1. SnBi in Fm3̄m, #225, +2% strain applied along the [110] axis: RPBE (remark: doubtful: the k-mesh, or the interpolation on it, may be too coarse) N(E) within ~0.2 eV of EF 0.653 states/eV per atom, avg. Fermi velocity vF 12.12 10⁵ m/s
2. SnTaS₄ in Cmmm, #65, 3 GPa: DFT-PBE N(E) within ~0.2 eV of EF 0.278 states/eV per atom
3. 2H-WSe₂, biaxial ε∥ = -1%, (0001) plane: GFN1-xTB (tight binding) hole conductivity effective mass (directional harmonic mean) 0.844 m_e, strain energy 2.406 meV per atom, half-trace of the in-plane stress tensor (compression negative) -2.102 GPa; vs measured: WSe2 (1H monolayer, P63/mmc): hole mass 0.42 m_e (monolayer, doped, scanning SET compressibility)
4. Sr2HfRuO6 in C2/m, +1.5% biaxial strain in the (001) plane: DFT-r2SCAN N(E) within ~0.2 eV of EF 0.233 states/eV per atom, DOS spin polarization near EF -100 %, highest spin magnetic moment among all atomic sites 1.464 μB, strain energy 4.017 meV per atom, half-trace of the in-plane stress tensor (compression negative) 3.440 GPa